DFT results

Q: What does rVV10 give for titanium mercury chloride (Ti2HgCl4) (No. 12) (remark: doubtful: the gap is so narrow that the bands may be inverted)?
A: The electron effective mass is 1.59 electron masses.

Q: What does MACE-MPA-0 (machine-learned potential) give for rutile-type silicon dioxide?
A: The volume is 8.1 Å³ per atom.
As measured, it has a volume of 7.77 Å³/atom (diffraction).

Task: estimate the HSE06 result for LiCdPTe4 (I-4).
Answer: lowest optical phonon at the zone centre (negative if imaginary) 27.83 cm⁻¹

Task: estimate the r²SCAN+SOC result for BVO (No. 5).
Answer: calculated smallest direct gap 2.999 eV